Y3InO6 in R-3; r²SCAN; mean atomic volume: 14.5 A^3/atom
Zn₅Ga₂Al in Pbam, No. 55; r²SCAN; mean atomic volume: 15.2 A^3/atom
GaAl14Si in Amm2; r²SCAN; mean atomic volume: 15.9 A^3/atom
CsAgPb₂F₈ in P2/m, No. 10; r²SCAN; mean atomic volume: 20.6 A^3/atom
C₆H₉ClN₂O₂ in C2/c, No. 15; r2SCAN+rVV10; mean atomic volume: 8.8 A^3/atom; vs observed: volume 9.23 Å³/atom (220 K, diffraction)
Mn₅S₆ in P3̄1c, No. 163; r²SCAN; mean atomic volume: 17.7 A^3/atom
Rb₄CaNp₃O₁₂ in Im3̄m, No. 229; r2SCAN+U; mean atomic volume: 16.0 A^3/atom
La₂Te₂S in Cmc2₁, No. 36; r2SCAN+rVV10; mean atomic volume: 33.2 A^3/atom
Li₄Mn₃HfS₈ in R3̄m, No. 166; r²SCAN; mean atomic volume: 17.0 A^3/atom
SnTeO₄ in Pnc2, No. 30; r²SCAN; mean atomic volume: 13.3 A^3/atom
Y₂Rh₃Ga₉ in Cmcm, No. 63; r²SCAN; mean atomic volume: 16.5 A^3/atom
MgPt3 in Pm-3m; r²SCAN; mean atomic volume: 15.2 A^3/atom; vs observed: MgPt3 (P4/mmm): volume 14.00 Å³/atom (diffraction)